Simulation summary

* PdHgPb4 [I422], +1% uniaxial strain along [001]: PET-OMat-S (machine-learned potential) cell volume per atom 27.6 Å^3/atom
* BiYBa2O6 [P4/mmm], 33% unlike-species pairs, P4/mmm ordering: SevenNet-0 (machine-learned potential) cell volume per atom 16.9 Å^3/atom; vs experimental value: BiYBa2O6 (Fm-3m): volume = 15.73 Å³/atom (diffraction)
* Rb2Cs3Br2I3 [I4/mmm]: PBEsol cell volume per atom 49.5 Å^3/atom
* filled skutterudite Fe4LaP12, biaxially strained by +2.25% in the (001) plane: r²SCAN+rVV10 cell volume per atom 14.4 Å^3/atom; vs experimental value: unstrained Fe4LaP12 (Im-3): volume = 14.13 Å³/atom (diffraction)